Computed values

According to LAK, Bi2Ca in Cmcm (remark: doubtful) has a density of states within about 0.2 eV of the Fermi level of 0.365 states/eV per atom.

According to DFT-PBE, Ag2Cu3NiSn2 in Pm (+3% (100) biaxial strain, out-of-plane dimension fixed) has a density of states within about 0.2 eV of the Fermi level of 0.399 states/eV per atom and a mean in-plane stress, positive in tension of 5.440 GPa.

At the DFT-PBE level, CrNbSi in P-62m (at the lattice parameters of NbReSi) shows a density of states within about 0.2 eV of the Fermi level of 0.574 states/eV per atom.

According to MS2, AgAlCu2 in F-43m (pressurized to 6 GPa) has a density of states within about 0.2 eV of the Fermi level of 0.256 states/eV per atom and a mean Fermi velocity of 12.57 10⁵ m/s.

According to DFT-PBE, an ultrathin sheet of S2Ta (under an in-plane biaxial strain of -2.4%) has a density of states within about 0.2 eV of the Fermi level of 0.721 states/eV per atom, an energy relative to the unstrained cell of 19.55 meV/atom and a mean in-plane stress, positive in tension of -4.346 N/m.

In experiments on CaCoOS (P63mc), the ordered moment is 2.72 μB (for Co, 8 K, neutron powder diffraction). At the DFT-PBE level, CaCoOS in Pmmm shows a density of states within about 0.2 eV of the Fermi level of 0.697 states/eV per atom, a mean Fermi velocity of 3.156 10⁵ m/s, a spin polarisation near the Fermi level of -74.98 % and a largest spin moment on one atom of 1.734 μB.

At the optB88-vdW level, Lu2AgTl in Fm-3m shows a density of states within about 0.2 eV of the Fermi level of 0.699 states/eV per atom and a mean Fermi velocity of 2.876 10⁵ m/s.

At the RPBE level, Ti3Ta2Rh4Cu in P4mm shows a density of states within about 0.2 eV of the Fermi level of 1.035 states/eV per atom.

At the LDA (VWN) level, HgSeSnTe in Pmm2 (+4.5% [010] uniaxial strain) shows a density of states within about 0.2 eV of the Fermi level of 0.235 states/eV per atom and a mean Fermi velocity of 6.301 10⁵ m/s.

At the DFT-PBE level, GeSiTi in Fdd2 (+0.8% (001) biaxial strain) shows a density of states within about 0.2 eV of the Fermi level of 0.369 states/eV per atom, an energy relative to the unstrained cell of 2.198 meV/atom and a mean in-plane stress, positive in tension of 2.854 GPa.

At the DFT-r2SCAN level, FeSi in Pm-3m (remark: doubtful) shows a density of states within about 0.2 eV of the Fermi level of 0.174 states/eV per atom.

According to DFT-PBEsol, CGe5Si2 in P3m1 (-1.5% [11-20] uniaxial strain) (remark: doubtful) has a density of states within about 0.2 eV of the Fermi level of 0.073 states/eV per atom.

According to LAK, ZrWN2 in P4/mmm (at 3 GPa) has a density of states within about 0.2 eV of the Fermi level of 0.476 states/eV per atom and a mean Fermi velocity of 6.295 10⁵ m/s.

At the RPBE level, NbP in P63/mmc (started as wurtzite) (remark: doubtful) shows a density of states within about 0.2 eV of the Fermi level of 0.534 states/eV per atom and a mean Fermi velocity of 4.142 10⁵ m/s.

According to DFT-PBEsol, AlAs2Ga3N2 in Cm (at the lattice parameters of Ga3AlN2P2) has a density of states within about 0.2 eV of the Fermi level of 0.052 states/eV per atom.

At the PW91 level, beta′-AgZn in Pm-3m (applied [001]–[110] shear of +0.75%) shows a density of states within about 0.2 eV of the Fermi level of 0.244 states/eV per atom and a mean Fermi velocity of 14.15 10⁵ m/s.

According to DFT-PBEsol, HfSi3V2 in Cmmm (at the lattice parameters of HfTi2Si3) has a density of states within about 0.2 eV of the Fermi level of 0.791 states/eV per atom.

At the DFT-PBEsol level, BaNbO6SrTi in P4mm (-1.2% (001) biaxial strain) shows a density of states within about 0.2 eV of the Fermi level of 0.191 states/eV per atom, an energy relative to the unstrained cell of 5.044 meV/atom and a mean in-plane stress, positive in tension of -5.071 GPa.

According to r²SCAN+rVV10, Cu5Mn in P2/m has a density of states within about 0.2 eV of the Fermi level of 0.370 states/eV per atom, a spin polarisation near the Fermi level of -23.80 % and a largest spin moment on one atom of 3.856 μB.

According to TPSS, CHf2N2Ti in P3m1 has a density of states within about 0.2 eV of the Fermi level of 0.301 states/eV per atom.

According to PBE+SOC, beta-PdZn in P4/mmm (+0.8% [001] uniaxial strain) has a density of states within about 0.2 eV of the Fermi level of 0.210 states/eV per atom and a mean Fermi velocity of 11.53 10⁵ m/s.

At the DFT-PBEsol level, AsNbPTa in Imm2 shows a density of states within about 0.2 eV of the Fermi level of 0.152 states/eV per atom and a mean Fermi velocity of 3.489 10⁵ m/s.

At the DFT-PBEsol level, O4TaTi in P-4m2 shows a density of states within about 0.2 eV of the Fermi level of 0.743 states/eV per atom, a spin polarisation near the Fermi level of 81.57 % and a largest spin moment on one atom of 0.666 μB.

At the DFT-PBEsol level, N2NbZr in P4/mmm (-1% [001] uniaxial strain) shows a density of states within about 0.2 eV of the Fermi level of 0.440 states/eV per atom, an energy relative to the unstrained cell of 2.171 meV/atom and a uniaxial stress, positive in tension of -5.689 GPa.

At the DFT (LDA) level, ReSSe in P-3m1 (at the lattice parameters of WSSe) shows a density of states within about 0.2 eV of the Fermi level of 0.691 states/eV per atom.

According to DFT-PBE, Mo4Ru in I4/mmm (pressurized to 3 GPa) has a density of states within about 0.2 eV of the Fermi level of 0.856 states/eV per atom.

According to rev-vdW-DF2, CGeSiSn in R3m has a density of states within about 0.2 eV of the Fermi level of 0.374 states/eV per atom and a mean Fermi velocity of 8.064 10⁵ m/s.

According to DFT-PBE, S3SeTaW in P3m1 has a density of states within about 0.2 eV of the Fermi level of 0.425 states/eV per atom.

At the SCAN level, Fe6NiPt in P4/mmm (+1.5% axial strain along [110] at fixed cross-section) shows a density of states within about 0.2 eV of the Fermi level of 0.616 states/eV per atom, a spin polarisation near the Fermi level of -60.80 % and a largest spin moment on one atom of 2.976 μB.

At the DFT-PBEsol level, CoRu in R-3m (applied [11-20]–[1-100] shear of +3.6%) (remark: not the ground state) shows a density of states within about 0.2 eV of the Fermi level of 1.377 states/eV per atom, a mean Fermi velocity of 4.048 10⁵ m/s, a spin polarisation near the Fermi level of -8.07 %, a largest spin moment on one atom of 0.912 μB, an energy relative to the unstrained cell of 8.632 meV/atom and a shear stress of 6.361 GPa.

At the DFT-PBEsol level, Al4As2NSb in Pm shows a density of states within about 0.2 eV of the Fermi level of 0.115 states/eV per atom.

At the DFT-PBEsol level, ZrCu in P4/nmm shows a density of states within about 0.2 eV of the Fermi level of 0.591 states/eV per atom, a mean Fermi velocity of 4.728 10⁵ m/s, a Drude plasma energy (mean over directions) of 5.041 eV, a Drude plasma energy (in the basal plane) of 5.277 eV, a Drude plasma energy (along c) of 4.533 eV and a resistivity times mean free path, ρλ (mean over directions) of 10.41 10⁻¹⁶ Ω m².